Compound; Symmetry; System; Functional; Remark; Result; expt.
CuAlCl2Br2; Cm; -; PBE+D3(BJ); -; E_f -1.0 eV per atom; -
ScLuAl2O6; P21/c; -; HSE03; -; theoretical VBM–CBM gap 4.5 eV; -
TeSe; P3221; under biaxial strain of +1.6% in the (0001) plane, other dimensions fixed; PBE+D3(BJ); -; "strain-induced change in total energy 2.418 meV/atom; average in-plane normal stress (+ tensile, − compressive) 0.869 GPa"; -
Cs2GeF6; Fm-3m; -; r2SCAN+D3(BJ); -; E_f -3.0 eV per atom; -
CaHgI3; R3c; -; WC; doubtful: it includes the strain energy of another functional's geometry; E_f -1.1 eV per atom; -
HfGe2SiO8; P3; under biaxial strain of +2.4% in the (0001) plane, other dimensions fixed; HSE06@PBE; -; theoretical VBM–CBM gap 5.2 eV; -
YLuAl2O6; P-3m1; at 5 GPa; HSE06@PBE; -; theoretical lowest direct bandgap 6.177 eV; -
PdPt3Ge2Si2; Pm; -; SevenNet-l3i5 (machine-learned potential); without LO-TO splitting; highest phonon wavenumber at q = 0 (without LO–TO splitting) 360 cm⁻¹; -
AuLi; P63/mmc; -; DFT (PBEsol); -; "ρ 9.428 g/cc; lattice parameter a 3.936 angstrom"; -
Li4SiGeO6; Cm; -; DFT (PBEsol); -; "lattice parameter a 5.425 angstrom; unit cell dimension b 9.505 angstrom; c lattice constant 4.759 angstrom; ρ 3.038 g/cc; average nearest-neighbor distance 1.757 angstrom; β (conventional cell) 90.18 °"; -
SrCa3Zn2N4; Amm2; -; DFT-LDA; -; theoretical lowest direct bandgap 0.837 eV; -
cubic perovskite SrCoO3; -; -2.4% (001) biaxial strain; DFT (PBEsol); -; "mean density of states in a window of roughly ±0.2 eV centred on E_F 0.656 states/eV per atom; near-E_F spin polarization -73.87 %; highest spin magnetic moment among all atomic sites 1.871 Bohr magnetons"; SrCoO3 (cubic perovskite, Pm-3m): ordered moment 2.5 μB (single crystal, for Co, high-pressure synthesis)
quartz (SiO2); P3121; -; non-SCC DFTB (tight binding); -; V/N 12 Å³ per atom; volume 12.58 Å³/atom (298 K, diffraction)
4H-ZnS; -; -0.8% (0001) biaxial strain; DFT (PBEsol); -; ε_s 9; unstrained ZnS (cubic, F-43m): static permittivity 8.32
Na3Bi2PS6; P-3m1; -; MACE-MPA-0 (machine-learned potential); -; bulk modulus B 41 GPa; -
ZnSnO3; P2/c; -; DFT (r2SCAN); -; E_f -1.6 eV per atom; -